formula  symmetry  case  method  remark  calculated VBM–CBM gap [eV]  expt.
rhombohedral GaTe  R3m  ultrathin sheet, 2 ML  PBE+D3(BJ)  -  0.87  GaTe (C2/m): band gap 1.67 eV (nanostructure, 4 layers, room-temperature photoluminescence peak)
rhombohedral InSbSTe2  R3m  ultrathin sheet, 2 ML  HSE06@PBE  -  0.84  -
monoclinic Cs2MgAsI  Cc  -  HSE03  -  1.79  -
rhombohedral GeSb2Te4  R3m  ultrathin sheet, 2 ML  DFT-HSE06  doubtful: the gap is so narrow that the bands may be crossed or inverted  0.07  -
(100) orthorhombic ordered Ge0.5Si0.5O2 surface  Cmmm  12.3 Å thin film  r²SCAN+D3(BJ)-ATM  -  3.75  -
NiAg3  -  slab cut parallel to the (111) plane, ~9 Å thick  DFT-r2SCAN  -  0.00  -
MnZnS2  -  slab cut parallel to the (110) plane, approximately 7 Å thick, {100} in cubic notation, with barium replacing the outermost manganese  DFT-HSE06  -  0.00  -
orthorhombic Cd3SSeTe  Imm2  -  PBEsol+D3(BJ)  -  0.36  -
4H-SnS2  -  ultrathin sheet, 4 ML  SCAN  -  1.53  bulk SnS2 (4-layer polytype, P63mc): band gap 2.22 eV (optical absorption)
(11-20) trigonal In3NP2 surface  P3m1  5.9 Å thin film  DFT-HSE06  -  1.35  -
LiAg  R-3m  (10-10) surface, 6.8 Å film  PBE+D3(BJ)  -  0.00  -
(110) rock-salt MgO surface  -  6.0 Å thin film  DFT-PBE  -  2.02  bulk MgO (magnesia, Fm-3m): band gap 7.8 eV
(0001) beta-Ge3N4 surface  -  6.1 Å thin film  DFT-PBE  -  1.24  -
Mg2Cd2HgS5  R3m  -  DFT-PBEsol  -  0.87  -
tetragonal B2PN  P-4m2  -  DFT (LDA)  -  0.48  -
4H-SnSe2  P63mc  ultrathin sheet, 1 ML  DFT-HSE06  -  1.42  bulk SnSe2 (P-3m1): band gap 1.31 eV (indirect absorption edge at 5-300 K)
orthorhombic FeCoSeTe  Pmm2  ultrathin sheet, 1 ML  DFT (LDA)  -  0.00  -
Ru2Fe4Co5Ni  I4/mmm  -  DFT-PBEsol  -  0.00  -
rhombohedral SiC  R-3m  -  DFT-HSE06  -  1.16  SiC (4H): band gap 3.2 eV (approximate value)
Tl2CdSnTe4  I-42m  -  r²SCAN+rVV10  -  0.69  -
(110) tetragonal NbP surface  I41md  12.9 Å thin film  WC  -  0.00  bulk NbP (I41md): band gap 0 eV (a metal, no gap)
NaLiTa2O6  R3  -  DFT-PBEsol  -  3.30  -
rhombohedral BiSbSeTe2  R3m  ultrathin sheet, 1 ML  DFT-HSE06  -  1.14  -
tetragonal Li3Cl2I  I4/mmm  -  DFT (LDA)  -  4.47  -
InSbSe3  -  ultrathin sheet  DFT-HSE06  -  1.23  -
triclinic H5As2PO10  P-1  -  rev-vdW-DF2  -  3.48  -
rhombohedral Sc2O3  R-3c  -  DFT-PBE  -  4.20  Sc2O3 (cubic, Ia-3): band gap 6.0 eV
TaNb2N3  R32  -  r²SCAN+D3(BJ)-ATM+SOC  -  0.00  -
AlF3  R-3m  -  HSE06@PBE  -  9.97  AlF3 (R-3c): band gap 11.0 eV (approximate value)
LaTh3Zn2  Fmm2  (110) surface, 7.3 Å film  r²SCAN+SOC  -  0.00  -
Al2O3  -  slab cut parallel to the (0001) plane, ~9 Å thick  HSE06@PBE  -  6.53  -
Nb2W2S5Se3  Pm  -  GFN1-xTB (tight binding)  -  0.00  -